Compound, Symmetry, Case, Functional, Remark, Result, experiment
orthorhombic Mg2OS, Pmmn, "neutral Mg interstitial, 32-atom cell", hybrid DFT (HSE06), "doubtful: the moment doesn't fit the electron count, so bands are partly filled on this k-mesh", calculated max. energy gap near E_F 3.044 eV; calculated energy gap between occupied and unoccupied states 0.000 eV; total spin moment m_s of the cell 0.750 Bohr magnetons; largest on-site spin moment 0.163 Bohr magnetons, -
triclinic BiCuMo2O8, P1, "neutral antisite Bi on the Mo sublattice (5-fold site), 36-atom cell", WC, -, calculated max. energy gap near E_F 0.908 eV; calculated energy gap between occupied and unoccupied states 0.000 eV, -
monoclinic CaGa4O7, C2/c, "Ga-site Cu (site 2 of 2), 1 in 8", hybrid DFT (HSE06), -, calculated max. energy gap near E_F 2.180 eV; calculated energy gap between occupied and unoccupied states 2.180 eV; total spin moment m_s of the cell 2 Bohr magnetons; largest on-site spin moment 1.049 Bohr magnetons, -
tetragonal CdSe4SnZn, I-4, -, HISS, -, calculated max. energy gap near E_F 2.216 eV; calculated energy gap between occupied and unoccupied states 2.216 eV, -
delafossite CuO2Sc, R-3m, "Sc-site Mo, 1 in 7", DD-PBE0, -, calculated max. energy gap near E_F 2.640 eV; calculated energy gap between occupied and unoccupied states 2.640 eV, "undoped CuO2Sc (3-layer polytype, R-3m): optical gap = 3.88 eV (powder, UV-vis absorption spectra)"
rhombohedral Cl3RhTe6, R-3c, -, DFT (LDA), -, calculated max. energy gap near E_F 1.015 eV; calculated energy gap between occupied and unoccupied states 1.015 eV, -
Rb2LaBiS4, P2/m, "neutral Bi-on-La antisite, 32-atom cell", SOGGA, -, calculated max. energy gap near E_F 1.836 eV; calculated energy gap between occupied and unoccupied states 1.836 eV, -
MgCd2Se3, Cm, "neutral Cd interstitial, 24-atom cell", r2SCAN+rVV10, -, calculated max. energy gap near E_F 0.803 eV; calculated energy gap between occupied and unoccupied states 0.000 eV, -
monoclinic Cl6Ge2Mn, C2/m, "neutral H at an interstitial site, 27-atom cell", r2SCAN-L, -, calculated max. energy gap near E_F 1.732 eV; calculated energy gap between occupied and unoccupied states 1.732 eV, -
triclinic KSe4Sn2, P1, -, mBEEF, -, calculated max. energy gap near E_F 1.612 eV; calculated energy gap between occupied and unoccupied states 1.612 eV, -
orthorhombic cadmium indium selenide (CdIn2Se4), Fmm2, -, HSEsol, -, calculated max. energy gap near E_F 1.680 eV; calculated energy gap between occupied and unoccupied states 1.680 eV, "CdIn2Se4 (α, P-42m): band gap = 1.51 eV (indirect, absorption edge)"
trigonal BiGeNaTe3, P3m1, "neutral Ge interstitial, 24-atom cell", DFT (LDA), -, calculated max. energy gap near E_F 0.265 eV; calculated energy gap between occupied and unoccupied states 0.000 eV, -
orthorhombic molybdic oxide, -, "O-site Ge (site 1 of 3), 8.33% Ge", r2SCAN+rVV10, doubtful, calculated max. energy gap near E_F 1.371 eV, "undoped MoO3 (Pnma): band gap = 2.8 eV (powder, diffuse reflectance)"
Ba8Sb4OH2, I4/mmm, "neutral Ba vacancy (next to 4 H), 30-atom cell", optB86b-vdW, "doubtful: the moment doesn't fit the electron count, so bands are partly filled on this k-mesh", calculated max. energy gap near E_F 0.527 eV; calculated energy gap between occupied and unoccupied states 0.000 eV, -
rhombohedral La2O6RuSr, R-3, "O-site Cl, 1 in 24", hybrid DFT (HSE06), -, calculated max. energy gap near E_F 1.694 eV; calculated energy gap between occupied and unoccupied states 1.694 eV; total spin moment m_s of the cell 7 Bohr magnetons; largest on-site spin moment 1.393 Bohr magnetons, -
trigonal BeCd3Mg2Te6, P3m1, "neutral antisite Te on the Be sublattice, 48-atom cell", hybrid DFT (HSE06), -, calculated max. energy gap near E_F 0.592 eV; calculated energy gap between occupied and unoccupied states 0.592 eV, -